Computed values

Task: estimate the r²SCAN+D4 result for NaZnTeH (#166) (remark: without LO-TO splitting).
Answer: highest zone-center phonon frequency 1692 cm⁻¹

Task: estimate the HSE06+D3 result for RuO4 (#121) (remark: without LO-TO splitting).
Answer: highest zone-center phonon frequency 1009 cm⁻¹

Task: estimate the SevenNet-0 (machine-learned potential) result for δ-WN ((10-10)-plane biaxial strain: +2%) (remark: without LO-TO splitting).
Answer: highest zone-center phonon frequency 269 cm⁻¹

Q: What does r²SCAN give for Hg4STe3 (R3m) (on the lattice of Cd4STe3) (remark: without LO-TO splitting)?
A: The highest zone-center phonon frequency is 240 cm⁻¹.

Q: What does PBEsol give for Pb3HgSn2Te6 (#38) (remark: without LO-TO splitting)?
A: The highest zone-center phonon frequency is 107 cm⁻¹.

Q: What does r²SCAN give for In4AsP2Te (#65) (remark: without LO-TO splitting)?
A: The highest zone-center phonon frequency is 201 cm⁻¹.

Task: estimate the HSE06 result for HfPt3 (Pm-3m) (on the lattice of VPt3) (remark: without LO-TO splitting).
Answer: highest zone-center phonon frequency 202 cm⁻¹

Q: What does rev-vdW-DF2 give for AsSeCl (P21/m) (remark: without LO-TO splitting)?
A: The highest zone-center phonon frequency is 264 cm⁻¹.

Q: What does r²SCAN give for Zn4S3Se (#31) (remark: without LO-TO splitting)?
A: The highest zone-center phonon frequency is 330 cm⁻¹.

Task: estimate the PBEsol result for rock-salt ScN (#225) (uniaxially strained by +4.5% along [111], zero transverse strain) (remark: without LO-TO splitting).
Answer: highest zone-center phonon frequency 267 cm⁻¹
In experiments on ScN (Fm-3m), the highest zone-centre phonon is 340.7 cm⁻¹ (film, spectroscopic ellipsometry).

Task: estimate the HSE06 result for RbTlSe (#160) (remark: without LO-TO splitting).
Answer: highest zone-center phonon frequency 125 cm⁻¹

Task: estimate the MACE-MPA-0 (machine-learned potential) result for Rb2BaSn2Te4 (#12) (remark: without LO-TO splitting).
Answer: highest zone-center phonon frequency 157 cm⁻¹